TiZr2N (space group Immm, #71) was studied in hybrid DFT (HSE06), where its electronic density of states near the Fermi level (within about 0.2 eV) equals 0.374 states/eV per atom, its mean Fermi velocity ⟨vF⟩ equals 4.602 10⁵ m/s, its Hill-averaged shear modulus GH equals 91.76 GPa, its E_Hill equals 230.6 GPa, its νH equals 0.257 and its vL (polycrystal) equals 6.793 km s⁻¹. Within optB88-vdW, SbBP2 (space group P3m1, #156) is found to have an electronic density of states near the Fermi level (within about 0.2 eV) of 0.363 states/eV per atom. Within rVV10, TiMoReS6 (space group Cm) (at 1.5 GPa) is found to have an electronic density of states near the Fermi level (within about 0.2 eV) of 0.204 states/eV per atom. Ti5Re3 (space group P4/mmm, #123) was studied in r²SCAN-L, where its electronic density of states near the Fermi level (within about 0.2 eV) equals 1.235 states/eV per atom. α-Ti (space group P6_3/mmc, #194) (under uniaxial strain of -2.4% in the [1-100] direction, other dimensions fixed) was studied in DFT (r2SCAN), where its electronic density of states near the Fermi level (within about 0.2 eV) equals 0.934 states/eV per atom, its mean Fermi velocity ⟨vF⟩ equals 3.087 10⁵ m/s, its intraband plasma frequency ωp (isotropic average) equals 3.950 eV, its ρ × λ (directional average) equals 11.86 10⁻¹⁶ Ω m², its energy relative to the unstrained structure equals 6.380 meV per atom and its stress along the uniaxial loading direction (positive for tension) equals -4.945 GPa. Experimentally, unstrained Ti (P63/mmc) has a plasma energy of 2.52 eV (Drude fit by eye to infrared optical constants). Within DFT (LDA), CoPd8 (space group I4/mmm, #139) is found to have an electronic density of states near the Fermi level (within about 0.2 eV) of 1.604 states/eV per atom, a spin polarization near EF of -46.08 % and a maximum local spin moment of 2.104 μB. WTi2C3 (space group Amm2) was studied in WC, where its electronic density of states near the Fermi level (within about 0.2 eV) equals 0.734 states/eV per atom. Within rVV10, YGaH6 (space group R-3m, #166) ((0001) biaxial strain, ε = +1%) is found to have an electronic density of states near the Fermi level (within about 0.2 eV) of 0.081 states/eV per atom, an energy relative to the unstrained structure of 0.736 meV per atom and a mean in-plane stress (negative in compression) of 1.607 GPa.